formula & symmetry & case & expt. & functional & remark & volume [Å³/atom] \\
\hline
face-centered cubic Cd & - & - & Cd (P63/mmc): volume = 21.59 Å³/atom (diffraction) & vdW-DF-cx & - & 21.1 \\
InGaSc2N4 & R3m & +1.5% biaxial strain in the (0001) plane & - & CHGNet 0.3.0 (machine-learned potential) & - & 14.5 \\
ZnHgSeTe & P3m1 & - & - & PBE & - & 30.0 \\
PbTaCSn & P3m1 & - & - & rev-vdW-DF2 & - & 21.2 \\
Ta3NbC4 & Cmmm & uniaxial strain ε = +1.5% along [001] & - & PET-OMat-S (machine-learned potential) & - & 11.4 \\
open-framework Si (Si24) & Cmcm & - & Si (Fd-3m): volume = 20.02 Å³/atom (diffraction) & spline MEAM (force field) & - & 21.0 \\
Pb2Ge2Se3Te3 & Cm & - & - & LDA & - & 26.3 \\
diopside (CaMgSi2O6) & - & uniaxial strain ε = -0.75% along [010] & unstrained CaMgSi2O6 (C2/c): volume = 10.98 Å³/atom (diffraction) & PBE & - & 11.4 \\
rock-salt PbSe & Fm-3m & -2% biaxial strain in the (001) plane & unstrained PbSe (Fm-3m): volume = 28.45 Å³/atom (120 K, diffraction) & PBEsol & - & 27.9 \\
NbWMo2S8 & Pmm2 & uniaxial strain ε = +0.8% along [100] & - & GFN1-xTB (tight binding) & - & 17.2 \\
Cu2InAlO4 & P-3m1 & - & - & MACE-MPA-0+D3(BJ) (machine-learned potential) & - & 11.9 \\
Cd2SSe & R-3m & at 2 GPa & - & LDA & - & 20.2 \\
NaIn3 & Pm-3m & - & - & PBEsol & - & 24.4 \\
In5Ga2PAs6 & R3m & (0001) biaxial strain, ε = +1.5% & - & SevenNet-0 (machine-learned potential) & - & 27.9 \\
rock-salt CrN & Fm-3m & - & volume = 8.92 Å³/atom (diffraction) & revPBE & not the ground state; doubtful & 9.2 \\
Ti2NbN3 & P-3m1 & -0.75% uniaxial strain along [0001] & - & BLYP & - & 10.3 \\